Calculated properties

silver orthovanadate [Fdd2] was studied in DFT (r2SCAN), where its ρ_calc equals 6.46 g/cm^3, its energy above the convex hull of competing phases equals 81 meV atom⁻¹ and its E_coh per atom equals 4.26 eV/atom. Rb2SbBrCl4 [P1] was studied in DD-RSH-CAM with spin-orbit coupling, where its calculated band-gap energy equals 5.52 eV. CaCuSF [P4/nmm] was studied in hybrid DFT (HSE06), where its calculated band-gap energy equals 2.90 eV. thallium cyanamide [C2/m] was studied in hybrid DFT (HSE06), where its calculated band-gap energy equals 2.18 eV. Within HSEsol, PdHfSe2 [P-3m1] is found to have a formation energy of -1.05 eV/atom. Within r2SCAN+rVV10, ZnAlS2Br [P3m1] is found to have a ρ_calc of 3.54 g/cm^3, an energy above the convex hull of competing phases of 136 meV atom⁻¹ and an E_coh per atom of 3.64 eV/atom. Within HSE06 with spin-orbit coupling, hexagonal zinc telluride [P63mc] is found to have an offset of the lowest direct bandgap above the fundamental bandgap (HSE06 hybrid functional with spin–orbit interaction) of 0.00 eV and a spin–orbit lowering of the HSE06 gap Eg of 0.31 eV. Within r2SCAN+rVV10, InTeF7 [P21] is found to have a formation energy of -2.50 eV/atom. Within DFT (PBE), RbNaO [P4/nmm] is found to have a modulus of elasticity in shear of 12.8 GPa and a Young's modulus E of 34 GPa. YFeI [P-3m1] was studied in r2SCAN+rVV10, where its ρ_calc equals 5.71 g/cm^3, its energy above the convex hull of competing phases equals 78 meV atom⁻¹, its E_coh per atom equals 4.27 eV/atom and its N(EF) equals 0.35 per eV per atom. Within r2SCAN+U, Rb2CuTi2F12 [C2/m] (remark: the magnetic order is undecided) is found to have a magnetization M of 0.06 μB/atom. LaZr2Zn9 [R-3m] was studied in DFT (r2SCAN), where its largest atomic magnetic moment equals 0.61 μB, its saturation magnetic polarisation Js equals 0.13 T, its magnitude of the spin polarization at the Fermi level equals 27 % and its energy by which FM order is favored over the best competing order equals 10 meV per magnetic atom. Within DFT (PBE), Ba2SnSb4 [P-4m2] is found to have a magnetization M of 0.00 μB/atom. Within DFT (r2SCAN), K4ScCr2F12 [I41md] is found to have a largest atomic magnetic moment of 3.05 μB, a saturation magnetic polarisation Js of 0.00 T and an energy by which FM order is favored over the best competing order of -8 meV per magnetic atom. Cs3W5S10F3 [P-1] was studied in r2SCAN+rVV10, where its energy above the convex hull of competing phases equals 42 meV atom⁻¹. Within r2SCAN+rVV10, ramsdellite TiO2 [Pnma] is found to have a V/N of 11.1 Å³/atom. Measurements on TiO2 (Pnma) find a volume of 11.43 Å³/atom (diffraction). Within r2SCAN+rVV10, LaIrSi [P4/nmm] is found to have a formation energy of -1.00 eV/atom. copper aluminum telluride [I-42d] was studied in DFT (PBE), where its V/N equals 28.1 Å³/atom. Within DFT (r2SCAN), Cr3ReO7F [Amm2] is found to have a largest atomic magnetic moment of 2.30 μB, a saturation magnetic polarisation Js of 0.00 T and an energy by which FM order is favored over the best competing order of -14 meV per magnetic atom. La2FeAlO6 [R-3] was studied in DFT (r2SCAN), where its largest atomic magnetic moment equals 3.91 μB, its saturation magnetic polarisation Js equals 0.00 T and its energy by which FM order is favored over the best competing order equals -17.4 meV per magnetic atom. Within DFT (r2SCAN), CeEu2AuO6 [P-1] is found to have a largest atomic magnetic moment of 6.23 μB, a saturation magnetic polarisation Js of 1.04 T, a magnitude of the spin polarization at the Fermi level of 100 % and an energy by which FM order is favored over the best competing order of 12 meV per magnetic atom. Within DFT (r2SCAN), Lu4O5S [C2/m] is found to have a V/N of 14.1 Å³/atom. Within DFT (PBE), LiLa4AuO8 [Cmmm] is found to have a formation energy of -2.73 eV/atom. scheelite-type sodium technetate(VII) was studied in hybrid DFT (HSE06), where its calculated band-gap energy equals 4.21 eV.